Computed values

| Crystal | Symmetry | System | Theory | Remark | Result | measured |
|---|---|---|---|---|---|---|
| Ge1 S1 | P4/nmm, tetragonal | electron carriers | r²SCAN+SOC | The undoped crystal's own electrons and holes change the coefficient by 10 μV/K or more up to 10¹⁹ per cm³ at 900 K, and the second set's often at heavier doping and lower temperature too. Those values hang on the gap, and on giving electrons and holes the same relaxation time. r2SCAN usually makes a gap too narrow. HSE06 gives these bands a gap of 1.13 eV | Seebeck coefficient at 600 K (doping 1e+18 per cm³) -680 μV/K; Seebeck coefficient at 600 K (doping 1e+19 per cm³) -484 μV/K; Seebeck coefficient at 600 K (doping 1e+20 per cm³) -299 μV/K; Seebeck coefficient at 600 K (doping 1e+21 per cm³) -136 μV/K | - |
| Bi1 Ir1 S1 | P2₁3, cubic | - | r2SCAN meta-GGA | without LO-TO splitting | highest zone-center phonon 329 cm⁻¹ | highest zone-centre phonon 328.8 cm⁻¹ (single crystal, 295 K, Raman) |
| Hf1 Mg6 S8 | Fm3̄m, cubic | temp. 600 K | r2SCAN meta-GGA | - | median free path (heat carriers) 4.9 nm; median speed (heat carriers) 2.7 km/s; median lifetime (heat carriers) 2.6 ps | - |
| N2 S1 Se2 Y4 | C2/m, monoclinic | positive charge carriers (holes) | HSE06+SOC | - | Seebeck coefficient at 600 K (doping 1e+18 per cm³) 624 μV/K; Seebeck coefficient at 600 K (doping 1e+19 per cm³) 426 μV/K; Seebeck coefficient at 600 K (doping 1e+20 per cm³) 236 μV/K; Seebeck coefficient at 600 K (doping 1e+21 per cm³) 99 μV/K | - |
| N10 Si7 Sr1 | Pc, monoclinic | temp. 600 K | r2SCAN meta-GGA | - | median free path (heat carriers) 2.1 nm; median speed (heat carriers) 2.2 km/s; median lifetime (heat carriers) 1.0 ps | - |
| Ba1 Ca1 P2 Zn1 | Cmc2₁, orthorhombic | - | r²SCAN+rVV10 | - | isochoric specific heat at 298 K 0.382 J/(g K) | - |
| FeIr3 | Pm-3m | at 300 K | r2SCAN meta-GGA | metallic, and in good metals electrons carry most of the heat; the lattice part leaves out scattering by electrons, so may be too high | electronic thermal conductivity by Wiedemann Franz at 300 K (PBEsol) 37 W/(m K); lattice thermal conductivity 8.5 W/(m K); isotopically pure lattice thermal conductivity 8.5 W/(m K); lattice thermal conductivity in 100 nm grains 5.9 W/(m K); lattice thermal diffusivity 2.9 mm²/s; isochoric heat capacity 2.88 MJ/(m³ K); heat capacity weighted anharmonic linewidth percent of frequency 1.5 | - |
| CaBi2O6 | P42/mnm | - | r²SCAN+SOC | The undoped crystal's own electrons and holes change the coefficient by 10 μV/K or more up to 10¹⁹ per cm³ at 300 K, up to 10²⁰ at 600 K and up to 10²¹ at 900 K, and the second set's often at heavier doping and lower temperature too. Those values, of which some even have their sign reversed, hang on the gap, and on giving electrons and holes the same relaxation time. r2SCAN usually makes a gap too narrow. HSE06 gives these bands a gap of 0.99 eV | undoped Seebeck coefficient (a, 300 K) -194 μV/K; undoped Seebeck coefficient (a, 600 K) -133 μV/K; undoped Seebeck coefficient (a, 900 K) -120 μV/K; undoped Seebeck coefficient (c, 300 K) -201 μV/K; undoped Seebeck coefficient (c, 600 K) -138 μV/K; undoped Seebeck coefficient (c, 900 K) -124 μV/K | - |
| Ba3 Ge1 O1 | Imma, orthorhombic | - | r²SCAN+rVV10 | has imaginary modes; may be too low, without LO-TO splitting | highest phonon frequency 320 cm-1 | - |
| Se1 Te4 Zn5 | P3m1, trigonal | positive charge carriers (holes) | r²SCAN+SOC | The undoped crystal's own electrons and holes change the coefficient by 10 μV/K or more up to 10¹⁸ per cm³ at 900 K, and the second set's often at heavier doping and lower temperature too. Those values hang on the gap, and on giving electrons and holes the same relaxation time. r2SCAN usually makes a gap too narrow. HSE06 gives these bands a gap of 1.22 eV | Seebeck coefficient at 600 K (doping 1e+18 per cm³) 439 μV/K; Seebeck coefficient at 600 K (doping 1e+19 per cm³) 250 μV/K; Seebeck coefficient at 600 K (doping 1e+20 per cm³) 122 μV/K | - |
| Ag2 B1 In1 S4 | I4̄, tetragonal | - | r2SCAN meta-GGA | - | rms displacement along one axis at 0 K (Ag) 0.054 Å; rms displacement along one axis at 0 K (In) 0.042 Å; rms displacement along one axis at 0 K (B) 0.060 Å; rms displacement along one axis at 0 K (S) 0.052 Å | - |
| Ag1 As1 Hg1 S3 | Cc, monoclinic | electron carriers | HSE06+SOC | - | Seebeck coefficient at 600 K (doping 1e+18 per cm³) -522 μV/K; Seebeck coefficient at 600 K (doping 1e+19 per cm³) -325 μV/K; Seebeck coefficient at 600 K (doping 1e+20 per cm³) -143 μV/K; Seebeck coefficient at 600 K (doping 1e+21 per cm³) -53 μV/K | - |
| K2NiF4-type Ca2SiO4 | I4/mmm | - | r2SCAN meta-GGA | - | isochoric specific heat at 298 K 0.735 J/(g K) | - |
| O7 Rh1 Sb1 Y2 | Imma, orthorhombic | - | r2SCAN meta-GGA | - | highest phonon frequency 780 cm-1; mean phonon frequency 368 cm-1; Debye temperature of the mean phonon frequency 706 K; widest phonon gap 18 cm-1; zero point energy 68.5 meV/atom; isochoric specific heat at 298 K 0.403 J/(g K) | - |
| LiZnPO₄·H₂O | Pna2₁, orthorhombic | positive charge carriers (holes) | r²SCAN+SOC | The holes are so heavy that they may hop rather than move in bands, which the calculation assumes | Seebeck coefficient at 300 K (doping 1e+18 per cm³) 766 μV/K; Seebeck coefficient at 300 K (doping 1e+19 per cm³) 568 μV/K; Seebeck coefficient at 300 K (doping 1e+20 per cm³) 370 μV/K; Seebeck coefficient at 300 K (doping 1e+21 per cm³) 172 μV/K | - |
| Mo1 P4 | C2/c, monoclinic | electron carriers | r²SCAN+SOC | The undoped crystal's own electrons and holes change the coefficient by 10 μV/K or more up to 10²⁰ per cm³ at 300 K, up to 10²⁰ at 600 K and up to 10²¹ at 900 K, and the second set's often at heavier doping and lower temperature too. Those values hang on the overlap, and on giving electrons and holes the same relaxation time. r2SCAN can close a real gap. HSE06 gives these bands a gap of 0.03 eV | highest power factor over relaxation time (300 K) 5.4 ×10¹⁰ W/(m K² s); highest power factor over relaxation time (600 K) 16 ×10¹⁰ W/(m K² s); highest power factor over relaxation time (900 K) 25 ×10¹⁰ W/(m K² s) | - |